In experiments on unstrained Se (P3221), the smallest direct gap is 1.95 eV (at an unstated temperature). trigonal Se (+2% biaxial strain in the (0001) plane, other dimensions held) was studied in HSE06@PBE, where its calculated minimum direct band gap equals 1.231 eV.
When NbN (Fm-3m) is measured, the plasma energy is 7.17 eV (film, 295 K, Drude-Lorentz fit to published optical spectra) and the plasma energy is 10.6 eV (film, ellipsometry). Within AM05, WC-type NbN (at 3 GPa) (remark: doubtful) is found to have an ab-plane unscreened plasma frequency of 1.786 eV and a ħω_p,c of 1.476 eV.
Experiment gives GeO2 (P42/mnm) a volume of 9.23 Å³/atom (diffraction). Within GGA-PBE, alpha-PbO2-type GeO₂ is found to have an average volume per atom of 10 Å³/atom.
Within DFT-LDA, tetragonal SrCaZr₂O₆ (I4̄2m, tetragonal) is found to have a ΔHf of -3.8 eV per atom.
rhombohedral CaMn₄O₈ (R3̄m, rhombohedral) was studied in GGA-PBE, where its density of states within about 0.4 eV of the Fermi energy equals 0.359 states/eV per atom, its spin polarization ratio near the Fermi energy equals -98.90 % and its largest on-site spin moment equals 2.471 μB.
Within PBE+SOC, a two-dimensional structure of WMoSe₄ (remark: doubtful) is found to have an effective mass of electrons of 0.59 m₀.
Within GGA-PBE, orthorhombic LiFeMnO₄ (Imma, orthorhombic) is found to have an average volume per atom of 10 Å³/atom.
Within rev-vdW-DF2, monoclinic Ge₃Si (C2/m, monoclinic) is found to have a lowest zone-center optical phonon frequency (negative if imaginary) of 79.49 cm⁻¹.
Experiment gives LiTaO3 (R3c) a band gap of 4.7 eV. Within WC, LiTaO3 (R-3c) is found to have a calculated E_gap of 3.3 eV.
hexagonal HfW₃C₂ (P6₃/mmc, hexagonal) was studied in WC, where its ΔHf equals 0.1 eV per atom.
Ge8S2Se5Te (Pm) (+1% uniaxial strain along [100]) was studied in r²SCAN (remark: doubtful: the result may have an error that comes from the set-up or the analysis), where its effective mass of electrons equals 0.28 m₀.
Within GGA-PBE, monoclinic TaNbO₅ (P2₁/m, monoclinic) (+0.8% biaxial strain in the (001) plane) is found to have an effective mass of electrons of 0.67 m₀.